formula & space group & system & functional & atomic volume [A^3/atom] & measured \\
\hline
SnLa & Cmcm, No. 63 & - & DFT (r2SCAN) & 32.3 & - \\
Cu₂LaSiAs & I4mm, No. 107 & - & r2SCAN+SOC & 17.7 & - \\
Bi₂O₂Se & I4/mmm, No. 139 & P = 7.5 GPa & hybrid DFT (HSE06) & 17.1 & Bi2O2Se (I4/mmm) at ambient pressure: volume = 18.49 Å³/atom (diffraction) \\
Si2GeSn & R3m & - & OFR2 & 23.8 & - \\
BeH₂ & I4̄2d, No. 122 & -3.6% axial strain in the [100] direction & BEEF-vdW & 8.4 & unstrained BeH2 (Ibam): volume = 8.09 Å³/atom (diffraction) \\
TiPtAg & I4mm & - & HISS & 16.0 & - \\
CrC & Fm3̄m, No. 225 & - & SCAN & 8.8 & - \\
LaSb₂O₄Br & P4/mmm, No. 123 & - & DFT-PBEsol & 16.8 & - \\